First-principles data

VFeSb (P63/mmc), +3% uniaxial strain along [1-100] by HISS => theoretical band gap E_g 0.00 eV
CdZnSn2As4 (I-4), at 3 GPa by PBEsol (remark: without LO-TO splitting) => highest-frequency Γ mode without LO–TO splitting 246 cm^-1
tetragonal Cs₂K₂OAt₂ (I4/mmm) by HSE06 => theoretical E_g (direct) 2.259 eV, Voigt–Reuss–Hill shear modulus 4.61 GPa, aggregate Young's modulus Y (VRH) 12.00 GPa, second-order elastic constant C11 21.14 GPa, second-order elastic constant C12 10.58 GPa, second-order elastic constant C13 3.58 GPa
rhombohedral LaBr₂ (R3m), (0001) biaxial strain, ε = -1.2% by optB88-vdW => atomic volume 33.1 Å3/atom [lab value: unstrained LaBr2 (P63/mmc): volume 33.71 Å³/atom (diffraction)]
NaLiIn2Te4 (I-4) by r²SCAN => electron band mass 0.25 m₀
tetragonal Zr₂Pt₂GaBi (I4̄2d) by PBEsol => formation energy -0.88 eV per atom
tetragonal CeFeGe₃ (I4mm), uniaxial [001] strain of +1% by rSCAN (remark: doubtful: the average over energy may be far from the value at the Fermi level itself, and can even change the other way) => density of states N(E) averaged over approximately E_F ± 0.2 eV 0.915 states/eV per atom
Na2InGaH4 (Amm2), +2.4% uniaxial strain along [001], other dimensions held by PBEsol (remark: doubtful) => mean clamped-ion dielectric constant 7.510, zero-frequency electronic refractive index (directional average) 2.740
cubic Zr₃SnH (Pm3̄m) by BEEF-vdW => density of states N(E) averaged over approximately E_F ± 0.2 eV 1.131 states/eV per atom
tetragonal MgAg₂SiS₄ (I4̄) by r²SCAN => harmonic mean of the directional hole effective masses 1.113 m₀, Voigt–Reuss–Hill shear modulus 16.86 GPa, aggregate Young's modulus Y (VRH) 46.47 GPa, second-order elastic constant C11 80.29 GPa, second-order elastic constant C12 55.48 GPa
monoclinic ordered Ba₀.₅Ca₀.₅O₂ (C2/m) by GW (G₀W₀@r2SCAN) => theoretical band gap E_g 5.12 eV
orthorhombic Ba₂Cu₂In (Immm) by PBEsol (remark: without LO-TO splitting) => highest-frequency Γ mode without LO–TO splitting 118 cm^-1
Ni2CuSn (I4/mmm), +1% biaxial strain in the (001) plane by HSE06 (remark: doubtful: it relaxed to a cell whose proportions differ from the given one's by over 8%; without LO-TO splitting) => highest-frequency Γ mode without LO–TO splitting 233 cm^-1
W2Nb2Si7Ge (I4mm) by PET-MAD-S 1.6 (machine-learned potential) (remark: without LO-TO splitting) => highest-frequency Γ mode without LO–TO splitting 406 cm^-1
Ca2LaInO (P4/mmm) by PBEsol => theoretical band gap E_g 0.00 eV
monoclinic NaLiCdO₂ (C2/m), (001) biaxial strain, ε = +1.5% by MACE-MPA-0 (machine-learned potential) => lowest zone-center optical phonon frequency (negative if imaginary) 54.88 cm^-1